[PET-OMat-S (machine-learned potential)] B5As2Sb3 (R3m): lowest ω_opt(Γ) (< 0 if imaginary) = 69.07 cm⁻¹
[rigid-ion Morse (force field)] trigonal MgZn5O6 (P3m1), under biaxial strain of +1% in the (0001) plane: E_strained − E_unstrained = 1.203 meV atom⁻¹, mean biaxial stress (tension positive) = 1.611 GPa
[DFT (PBE)] tetragonal Zr2HF (P-4m2): density = 5.748 g/cm³, average distance from each atom to its closest neighbor = 2.073 angstrom, cell length a = 3.275 angstrom, unit-cell edge length c = 5.453 angstrom, average distance from the Zr site to its 2 nearest neighbors = 2.011 angstrom
[MS2] germanium monosulfide (GeS), 2D sheet: E_vac − E_VBM = 5.33 eV
[r2SCAN meta-GGA] LiLaV2O7 (I-4m2), +2% uniaxial strain along [110]: volume = 11.7 Å³ per atom
[DFT-LDA] trigonal Si3Ge2Sn (P3m1), under biaxial strain of +3.6% in the (0001) plane: volume = 23.6 Å³ per atom
[HSE06 hybrid DFT] tetragonal NaBiSn2O6 (P4/mmm): calculated band gap = 3.48 eV
[DFT (PBEsol)] Hg5STe4 (R3m): volume = 32.9 Å³ per atom
[r2SCAN meta-GGA] Au3CuSn4 (P2/m), -3% uniaxial strain along [001]: volume = 21.8 Å³ per atom
[PBE0] monoclinic YAlB2N4 (Pm): calculated direct band gap = 3.171 eV
[DFT (PBE)] hexagonal Sr2TlAsI2 (P-6m2), +2.25% biaxial (0001) strain at constant perpendicular cell length: average distance from each atom to its closest neighbor = 3.389 angstrom, distance from strontium to the closest atom in its first coordination shell = 3.197 angstrom, longest Sr bond length in the first coordination shell = 3.615 angstrom
[BLYP] trigonal GaAl2 (P-3m1), under biaxial strain of +1.2% in the (0001) plane: volume = 18.8 Å³ per atom
[DFT (PBE)] Zn2SSe (R3m): total-energy difference E − E_P3m1 = -3.39 meV atom⁻¹
[Stillinger-Weber (force field)] beta-HgS (F-43m): volume = 25.1 Å³ per atom [measured: volume 25.05 Å³/atom (diffraction)]
[r2SCAN meta-GGA] cubic Ti4Co7Ge6 (Im-3m): volume = 12.9 Å³ per atom
[EAM (force field)] WMo (Cmmm), +1.6% uniaxial strain along [001] (remark: without LO-TO splitting): highest Γ-point phonon frequency = 258 cm⁻¹
[DFT-LDA] cubic SrNbO3, -1% strain applied along the [110] axis: volume = 12.7 Å³ per atom [measured: unstrained SrNbO3 (Pnma): volume 13.07 Å³/atom (diffraction)]
[PBE0@PBE] SnSi9 (Imm2) (remark: doubtful: the step to a band edge, which was taken from another method's bands, may not hold here): calculated band gap = 1.34 eV
[DFT (PBE)] W3Ru2Al3 (Pmm2), on the lattice of Ti3Ru2Al3: average distance from each atom to its closest neighbor = 2.665 angstrom, average distance from the W site to its 14 nearest neighbors = 2.878 angstrom
[DFT-LDA] monoclinic Mg4CdNiO6 (P2/m): volume = 9.6 Å³ per atom
[GLLB-SC] Hf3TiO8 (I-42m), +2.4% uniaxial strain along [110]: hole conductivity effective mass (directional harmonic mean) = 1.969 mₑ
[r²SCAN+rVV10] hexagonal TaMoSe4 (P-6m2), +0.8% strain applied along the [11-20] axis: mean density of states in a window of roughly ±0.2 eV centred on E_F = 0.407 states/eV per atom
[r2SCAN meta-GGA] antifluorite lithium selenide (Fm-3m): lowest ω_opt(Γ) (< 0 if imaginary) = 280.4 cm⁻¹
[DFT (PBE)] MnNi2Si (P42/mmc) (remark: not the ground state; doubtful: it includes the strain energy of another functional's geometry): energy relative to the ordered Fm-3m structure = 86.87 meV atom⁻¹
[DFT (PBEsol)] monoclinic ordered Ir2In0.5Al0.5B2 (C2/m): enthalpy of formation = -0.31 eV atom⁻¹
[r2SCAN meta-GGA] tetragonal SrAg2BiP (I4mm): density = 7.435 g/cm³, average distance from each atom to its closest neighbor = 2.816 angstrom, cell length a = 4.272 angstrom, unit-cell edge length c = 13.30 angstrom, average distance from the Ag site to its 2 nearest neighbors = 2.622 angstrom
[PBE+U] cubic BeCo2O4 (Fd-3m): volume = 8.2 Å³ per atom
[MACE-MPA-0+D3(BJ) (machine-learned potential)] CdHgTe2 (P3m1), at 4 GPa (remark: without LO-TO splitting): highest Γ-point phonon frequency = 162 cm⁻¹
[DFT (PBE)] ZnCdP2S6, sheet, -1% biaxial strain in its plane: conduction band minimum below the vacuum level = 4.00 eV
[DFT (PBE)] MnCrTi2O6 (R3) (remark: not the ground state): magnetic moment = 0.73 μB per atom
[PET-MAD-S 1.6 (machine-learned potential)] tetragonal NaCuBr2 (P4/mmm) (remark: without LO-TO splitting): highest Γ-point phonon frequency = 220 cm⁻¹
[PET-OMAD-S (machine-learned potential)] Al3Ga3N4As2 (Amm2) (remark: doubtful: it includes the strain energy of another functional's geometry): enthalpy of formation = -0.31 eV atom⁻¹